Calculated properties

Formula	Symmetry	System	experiment	Functional	Remark	Volume [Å³/atom]
Pb4HgTe5 (lead mercury telluride)	I4/mmm, tetragonal	-1% biaxial strain in the (001) plane	-	r2SCAN	-	33.2
RbKZnS (rubidium potassium zinc sulfide)	F-43m, cubic	-	-	PBEsol	-	29.2
BaAg2SiO3Se	Cmm2, orthorhombic	-	-	PBEsol	-	17.5
intermetallic Au2Mg	P6_3/mmc, hexagonal	-	-	SevenNet-l3i5 (machine-learned potential)	-	18.0
In5GaN5As	Cm	+2% biaxial strain in the (001) plane	-	PET-MAD-S 1.6 (machine-learned potential)	-	16.8
intermetallic Ru2CoAgAl6	Amm2, orthorhombic	at 15 GPa	-	PET-OMAD-S (machine-learned potential)	-	12.6
Zr3GaC (zirconium gallium carbide)	Pm-3m, cubic	-	-	MS-B86bl	-	18.3
C14H4F6N4	P-1	-	volume 11.05 Å³/atom (100 K, diffraction)	PET-MAD-S 1.6+D3(BJ) (machine-learned potential)	-	10.9
intermetallic Zr6Mo	R-3, rhombohedral	-	-	EAM (force field)	-	21.7
intermetallic TaAg3Al2	P6_3/mmc, hexagonal	-	-	HSE06	-	17.0
Ga2B5As2Sb5	R3m, rhombohedral	-	-	r2SCAN	-	19.6
Hf5C4O	Immm	-	-	r2SCAN	-	12.4
CaS2C2O6F6	R-3, rhombohedral	-2.4% biaxial strain in the (0001) plane	-	rev-vdW-DF2	doubtful: the pseudopotential, basis or grid may have caused an error	14.2
GaIn3N2Sb2	Pm	+1.2% uniaxial strain along [001]	-	PBEsol	-	20.9
Ga3BN3P	Cm, monoclinic	at 6 GPa	-	PET-OMat-S (machine-learned potential)	-	11.6
intermetallic HfNi2Al5	I4/mmm, tetragonal	-4.5% biaxial strain in the (001) plane	-	optB88-vdW	-	13.9
Ba3SrNi4O8 (barium strontium nickel oxide)	Imm2, orthorhombic	-1% uniaxial strain along [001]	-	r2SCAN	-	15.2
Hf2ZrN2 (hafnium zirconium nitride)	R3m, rhombohedral	at 10 GPa	-	PET-OMat-S (machine-learned potential)	-	13.5
cubic antiperovskite Ca3SnO	-	+0.75% biaxial strain in the (110) plane	unstrained Ca3SnO (Pm-3m): volume 22.59 Å³/atom (diffraction)	PBEsol	-	22.1
TaW3C2N2	Cm, monoclinic	-1.6% uniaxial strain along [001]	-	PET-MAD-S 1.6 (machine-learned potential)	-	10.4
MgZnGe	P63/mmc	-	-	PBEsol	-	18.2
MgSiB4	Immm	-	-	PBEsol	-	8.9
BAl4As4Sb	I-4m2	-	-	SCAN	-	22.1
HgZnSe2 (mercury zinc selenide)	Pm, monoclinic	-	-	PET-OMAD-S (machine-learned potential)	-	25.4
intermetallic Pt3Ir2Co5	P3m1, trigonal	-	-	PBEsol	-	12.9
CH7Ga3O	P-1, triclinic	-	-	r2SCAN+D3(BJ)	-	14.4
intermetallic NiAgCu6	Pmm2, orthorhombic	-1% biaxial strain in the (010) plane	-	EAM (force field)	-	12.5
In8P3Sb5	Cm, monoclinic	Cm order with 29% unlike pairs	-	r2SCAN	-	31.4
CdZrN2 (cadmium zirconium nitride)	I4_1/amd, tetragonal	-	-	PBEsol	-	12.6
Ta3W2Mo	Cmmm	-0.5% biaxial strain in the (100) plane	-	EAM (force field)	-	16.7
AgBC4N4	P-43m	-	-	LDA	-	17.9
rock-salt VN	Fm-3m	-	volume 8.79 Å³/atom (diffraction)	PBEsol	-	8.5